Q: What does GGA-PBEsol give for Pb2TiSnO6 in P4/mmm (on the lattice of Ba2TiSnO6)?
A: The average nearest-neighbor distance is 2.159 Å and the average Pb-site bond length (12 nearest neighbors) is 2.867 Å.

Q: What does GGA-PBE give for Ga in Cmce (-0.5% biaxial strain in the (100) plane)?
A: The density of states N(E) averaged over approximately E_F ± 0.2 eV is 0.230 states/eV per atom and the average Fermi velocity is 7.600 10⁵ m/s.

Task: estimate the GGA-PBE result for NaVS2 in P-3m1, No. 164.
Answer: formation enthalpy -1.03 eV per atom

Q: What does SevenNet-l3i5 (machine-learned potential) give for SrHg2Si2 in Imm2, No. 44 (-2.4% isotropic strain within the (001) plane)?
A: The mean atomic volume is 22.8 Å^3/atom.

Task: estimate the HSE result for WS2 in P63/mmc, No. 194 (ε_[11-20] = +2%, uniaxial).
Answer: computed electronic band gap 1.42 eV
As measured, unstrained WS2 (layer-type, P63/mmc) has a band gap of 1.35 eV.

Q: What does GGA-PBE give for Re2AgGa in P4/mmm, No. 123 (P = 2 GPa)?
A: The computed electronic band gap is 0.00 eV.

Q: What does GGA-PBEsol give for BaNi2GeSi in I4mm, No. 107 (remark: doubtful: it includes the strain energy of another functional's geometry)?
A: The formation enthalpy is -0.49 eV per atom.

Task: estimate the GGA-PBE result for In3Ga3AlSb7 in R3m, No. 160 (uniaxially strained by -3% along [0001], zero transverse strain).
Answer: average nearest-neighbor distance 2.697 Å, shortest Ga–X distance (X in the first shell) 2.645 Å and longest Ga bond length in the first coordination shell 2.727 Å

Task: estimate the GGA-PBEsol result for cubic CsPbBr3 in Pm-3m.
Answer: formation enthalpy -1.40 eV per atom

Task: estimate the GGA-PBEsol result for CoPt2NiAl4 in I4mm, No. 107 (-2% isotropic strain within the (001) plane).
Answer: a 3.951 Å, lattice constant c 13.28 Å, calculated density 9.866 g/cm³, average nearest-neighbor distance 2.518 Å, shortest Al–X distance (X in the first shell) 2.497 Å and longest Al bond length in the first coordination shell 3.351 Å

Task: estimate the GGA-PBEsol result for rutile TiO2 in P42/mnm, No. 136 (remark: doubtful: two programs disagree under PBEsol).
Answer: low-frequency dielectric constant 659.6
Measurements on it find a static permittivity of 85 (rutile, ceramic).

Q: What does GFN1-xTB (tight binding) give for Ga3PAs2 in Cm, No. 8 (ε_[010] = +2%, uniaxial)?
A: The energy relative to the unstrained structure is 2.267 meV/atom and the uniaxial stress (tension positive) is 1.566 GPa.

Task: estimate the GGA-PBEsol result for NbWCo4 in F-43m, No. 216 (ε_[110] = -0.75%, uniaxial).
Answer: mean atomic volume 11.9 Å^3/atom

Q: What does GFN1-xTB (tight binding) give for IrCoNi2Si4 in Pm (+1.5% biaxial strain in the (001) plane) (remark: doubtful: it relaxed to a cell whose proportions differ from the given one's by over 8%)?
A: The mean atomic volume is 14.0 Å^3/atom.

Q: What does MS2 give for BiVSe4 in P-6m2, No. 187 (remark: doubtful: it includes the strain energy of another functional's geometry)?
A: The formation enthalpy is -0.24 eV per atom.

Task: estimate the GGA-PBEsol result for Sr2TiSnO6 in P4/mmm (remark: doubtful).
Answer: m_e* 0.64 m0

Q: What does GGA-PBE give for cubic PbTiO3 in Pm-3m (started as Pmmm)?
A: The computed min. direct gap is 1.611 eV.

Q: What does GGA-PBEsol give for Ge2Sn in Imm2, No. 44?
A: The computed electronic band gap is 0.00 eV.

Task: estimate the GGA-PBEsol result for MoV4C5 in R-3m (at 8 GPa).
Answer: density of states N(E) averaged over approximately E_F ± 0.2 eV 0.565 states/eV per atom

Task: estimate the GGA-PBEsol result for Cs2PbSnBr5Cl in Amm2, No. 38.
Answer: computed min. direct gap 0.780 eV

Q: What does HSE give for GeSi2 in I-4m2, No. 119 ((001)-plane biaxial strain: +1%, cell clamped out of plane)?
A: The computed min. direct gap is 1.108 eV.

Q: What does r²SCAN+D3(BJ) give for Cd5S2SeTe2 in R3m, No. 160 (remark: doubtful: it includes the strain energy of another functional's geometry)?
A: The formation enthalpy is -0.64 eV per atom.

Task: estimate the PET-MAD-S 1.6+D3(BJ) (machine-learned potential) result for zincblende ZnO.
Answer: mean atomic volume 11.7 Å^3/atom
When ZnO (P63mc) is measured, the volume is 11.90 Å³/atom (293 K, diffraction).

Q: What does PBE+D3(BJ) give for SiS2 in Pa-3, No. 205?
A: The mean atomic volume is 15.3 Å^3/atom.
Experimentally, SiS2 (I-42d) has a volume of 21.34 Å³/atom (diffraction).

Task: estimate the DFT-LDA result for MnFeSe2 in P-4m2, No. 115.
Answer: density of states N(E) averaged over approximately E_F ± 0.2 eV 0.989 states/eV per atom, average Fermi velocity 2.172 10⁵ m/s, spin polarization near the Fermi level -2.16 % and largest atomic spin magnetic moment 1.596 Bohr magnetons

Q: What does SCAN give for GaAl2Sb3 in Cc?
A: The computed electronic band gap is 1.09 eV.

Task: estimate the mBJ result for rhombohedral BiFeO3 in R3c, No. 161 (P = 10 GPa).
Answer: magnetic moment per atom 0.00 μB/atom
As measured, BiFeO3 (perovskite) has a saturation moment per atom of 0.01 μB (in a saturating field, 5 K, weak ferromagnetism of canted antiferromagnet, epitaxial film, SQUID magnetometry).

Task: estimate the LAK result for a sheet of PbSe (+2% biaxial strain in its plane).
Answer: electron affinity χ 2.81 eV

Task: estimate the GGA-PBE result for Li2Ba2PAs in Pmm2.
Answer: bulk modulus 36 GPa

Task: estimate the PET-MAD-S 1.6 (machine-learned potential) result for Sn2WO5 in C2/m, No. 12.
Answer: mean atomic volume 16.7 Å^3/atom

Q: What does GGA-PBE give for SiZrO4 in I-4m2, No. 119 ((001)-plane biaxial strain: -3.6%, cell clamped out of plane)?
A: The energy relative to the unstrained structure is 44.69 meV/atom and the mean in-plane stress (negative in compression) is -18.18 GPa.

Q: What does GGA-PBE give for LaBiRu2O6 in R32, No. 155 (P = 7.5 GPa)?
A: The density of states N(E) averaged over approximately E_F ± 0.2 eV is 0.505 states/eV per atom, the spin polarization near the Fermi level is -70.37 % and the largest atomic spin magnetic moment is 0.775 Bohr magnetons.